Crystal; Symmetry; Theory; Result; lab value
InAlP2; I-42d; optB88-vdW; "lattice constant a 5.721 Å; lattice constant c 11.382 Å"; -
CeOs4P12; Im-3; r2SCAN+rVV10; lattice constant a 8.074 Å; a = 8.075 Å (skutterudite)
CsTbCdSe3; Cmcm; r2SCAN+rVV10; "lattice constant a 4.254 Å; lattice constant b 15.818 Å; lattice constant c 11.094 Å"; a = 4.261, b = 15.832, c = 11.11 Å (153 K, diffraction, on the paper's own axes)
Pb; Fm-3m; r2SCAN0; lattice constant a 4.963 Å; a = 4.94 Å (fcc, 293 K)
Heusler Co2MnSi; Fm-3m; PBE0; lattice constant a 5.594 Å; a = 5.645 Å
half-Heusler HfPdSn; F-43m; vdW-DF3-opt2; lattice constant a 6.313 Å; a = 6.299 Å (diffraction)
O2 Sr1; I4/mmm; HSE06+D3; "lattice constant a 3.503 Å; lattice constant c 6.581 Å"; a = 3.568, c = 6.616 Å (tetragonal)
Cs2 Mg1 Se8 Sn3; P2_12_12_1; optB88-vdW; "lattice constant a 7.960 Å; lattice constant b 12.682 Å; lattice constant c 18.707 Å"; a = 7.905, b = 12.766, c = 18.474 Å (293 K, diffraction, on the paper's own axes)
zircon-type YAsO4; I41/amd; revPBE; "lattice constant a 7.211 Å; lattice constant c 6.367 Å"; a = 7.046, c = 6.289 Å (single crystal, single-crystal X-ray diffraction)
ErPdSb; F-43m; RPBE; lattice constant a 6.622 Å; a = 6.472 Å (single crystal, single-crystal X-ray diffraction)
Cs; Im-3m; BLYP; lattice constant a 6.291 Å; a = 6.141 Å (bcc, 293 K)
hexagonal YAlO3; -; rev-vdW-DF2; "lattice constant a 3.460 Å; lattice constant c 11.438 Å"; a = 3.678, c = 10.52 Å (hexagonal)
K2 Mo2 O7; P-1; PBE+U; "lattice constant a 7.093 Å; lattice constant b 7.396 Å; lattice constant c 7.742 Å; cell angle α 81.35 degrees; cell angle β 69.40 degrees; cell angle γ 85.96 degrees"; -
rock-salt LaTe; -; revPBE+D3; lattice constant a 6.373 Å; a = 6.435 Å
spinel ZnCr2O4; -; SCAN; lattice constant a 8.304 Å; a = 8.33 Å (H1_1 (spinel type), diffraction)
bixbyite In2O3; Ia-3; RPBE; lattice constant a 10.381 Å; a = 10.11 Å (cubic)
K2Si4O9; P63/m; LDA; "lattice constant a 6.517 Å; lattice constant c 9.486 Å"; a = 6.612, c = 9.51 Å (high-pressure phase K2SiSi3O9)
skutterudite IrSb3; -; r2SCAN+rVV10; lattice constant a 9.294 Å; a = 9.256 Å (skutterudite)
B20 FeSi; -; r2SCAN-L; lattice constant a 4.426 Å; a = 4.489 Å (cubic)
hcp Co; P63/mmc; LDA; "lattice constant a 2.429 Å; lattice constant c 3.919 Å"; a = 2.506, c = 4.065 Å (hexagonal)
Al2 Cu1 O4; Fd-3m; PBE; lattice constant a 8.166 Å; a = 8.086 Å (cubic spinel, 298 K)
NASICON-type RbTi2(PO4)3; -; r2SCAN+rVV10; "lattice constant a 8.300 Å; lattice constant c 23.657 Å"; a = 8.29, c = 23.53 Å (295 K, diffraction)
B33 HfPt; Cmcm; PBE0; "lattice constant a 3.333 Å; lattice constant b 10.379 Å; lattice constant c 4.312 Å"; -
SrFe2As2; I4/mmm; revPBE+D3; "lattice constant a 3.880 Å; lattice constant c 11.800 Å"; a = 3.929, c = 12.317 Å (ThCr2Si2 type, single crystal, 250 K, single-crystal x-ray diffraction)